DFT results

[DFT-r2SCAN] trigonal sodium scandium telluride NaScTe2 (space group P-3m1): volume = 28.0 Å^3/atom
[DFT-r2SCAN] monoclinic NdSBr (space group P21/c) (remark: 4f moments left out): magnetic moment per atom = 0.00 μB per atom
[DD-r2SCANH with spin-orbit coupling] double perovskite LiBa2ReO6 (space group Fm-3m): theoretical E_gap = 4.03 eV
[DFT-r2SCAN] gamma-ferrous orthosilicate: crystal density = 4.95 g cm⁻³, E_hull (compound itself excluded from the hull) = 93 meV/atom, cohesive energy (E_coh) = 5.64 eV per atom, total DOS at the Fermi energy = 0.43 per eV per atom [experiment: density 4.848 g/cm³ (spinel, from X-ray cell)]
[DFT-r2SCAN] K2Zn2W3O12 (space group P1): magnetic moment per atom = 0.00 μB per atom
[r2SCAN+rVV10] tetragonal calcium nickel nitride Ca2NiN2 (space group I4/mmm): crystal density = 3.66 g cm⁻³, cohesive energy (E_coh) = 4.68 eV per atom
[r2SCAN+rVV10] RbAlS2 (space group C2): heat of formation = -1.46 eV per atom
[DFT-HSE06] Li2Lu2CdTe5 (space group P3m1): theoretical E_gap = 1.72 eV
[DFT-PBE] orthorhombic tantalum rhodium boride TaRhB (space group Pnma): rigidity modulus = 107.1 GPa, Young's modulus E = 285 GPa
[HSEsol] tetragonal sodium silver carbide NaAgC2 (space group P4/mmm): theoretical Eg^dir = 2.60 eV, crystal density = 3.51 g cm⁻³, E_hull (compound itself excluded from the hull) = 494 meV/atom
[DFT-r2SCAN] Rb3AgC4 (space group R-3m): theoretical Eg^dir = 3.37 eV
[DFT-r2SCAN] tetragonal ZrBe2 intermetallic (space group P42/mmc): magnetic moment per atom = 0.00 μB per atom
[DFT-PBE] trigonal dilithium iron disulfide (Li2FeS2) (space group P3m1): heat of formation = -0.88 eV per atom
[DFT-r2SCAN] orthorhombic cerium tungsten carbide CeWC2 (space group Pnma): crystal density = 10.71 g cm⁻³, E_hull (compound itself excluded from the hull) = -37 meV/atom, cohesive energy (E_coh) = 7.14 eV per atom, total DOS at the Fermi energy = 0.40 per eV per atom
[DFT-r2SCAN] rhombohedral nickel tin arsenide Ni2Sn3As3 (space group R-3): heat of formation = -0.15 eV per atom
[DFT-r2SCAN] CsNi2Te2 (space group I4/mmm): volume = 27.1 Å^3/atom
[DFT-HSE06] NaVWO6 (space group P-1): theoretical Eg^dir = 4.47 eV
[DFT-r2SCAN] rhombohedral sodium ruthenium oxide Na3Ru4O12 (space group R-3m): magnetic moment per atom = 0.26 μB per atom
[r2SCAN+U] monoclinic chromium(III) arsenate (CrAsO4) (space group Cm): heat of formation = -1.79 eV per atom [experiment: CrAsO4 (phase not stated): formation enthalpy -1062.1 kJ/mol, or -1.8347 eV/atom (298.15 K)]
[DFT-r2SCAN] tetragonal HgCuSrBaO4 (space group P4mm): crystal density = 6.60 g cm⁻³, E_hull (compound itself excluded from the hull) = 25 meV/atom, cohesive energy (E_coh) = 4.28 eV per atom
[DFT-PBE] tetragonal copper manganese sulfide CuMnS2 (space group I-42d): volume = 18.9 Å^3/atom
[r2SCAN+rVV10] orthorhombic KBaBi intermetallic (space group Pnma): heat of formation = -0.90 eV per atom
[DFT-r2SCAN] Y12Ni4Cu3 (space group Immm): crystal density = 5.45 g cm⁻³, cohesive energy (E_coh) = 4.39 eV per atom, total DOS at the Fermi energy = 1.118 per eV per atom
[r2SCAN+U] tetragonal MnNiTeO6 (space group P-421m): crystal density = 6.00 g cm⁻³, E_hull (compound itself excluded from the hull) = 45 meV/atom, total DOS at the Fermi energy = 0.18 per eV per atom
[DFT-r2SCAN] monoclinic Ti3CN (space group C2/m): magnetic moment per atom = 0.00 μB per atom
[DFT-HSE06] cubic samarium(III) oxide (remark: 4f levels left out): theoretical Eg^dir = 5.32 eV [experiment: band gap 5.0 eV (cubic)]
[DFT-HSE06] orthorhombic cesium rubidium potassium oxide CsRbK4O3 (space group Ama2): theoretical E_gap = 3.21 eV
[mBJ] monoclinic dicopper tin trisulfide (Cu2SnS3) (space group Cc): theoretical minimum direct gap minus fundamental gap with the modified Becke–Johnson potential = 0.00 eV
[r2SCAN+D4] claudetite II (As2O3) (space group P21/c): heat of formation = -1.28 eV per atom [experiment: formation enthalpy -313 kcal/mol for As4O6 (monoclinic, 298 K)]
[r2SCAN0] stishovite (SiO2) (space group P42/mnm): theoretical E_gap = 9.49 eV [experiment: optical gap 8.75 eV (single crystal, 290 K, optical absorption threshold)]
[r2SCAN+rVV10] rhombohedral sodium bismuth technetium oxide NaBiTc2O6 (space group R3): volume = 11.9 Å^3/atom
[DFT-PBE] orthorhombic potassium uranium selenide KU2Se6 (space group Immm): heat of formation = -1.08 eV per atom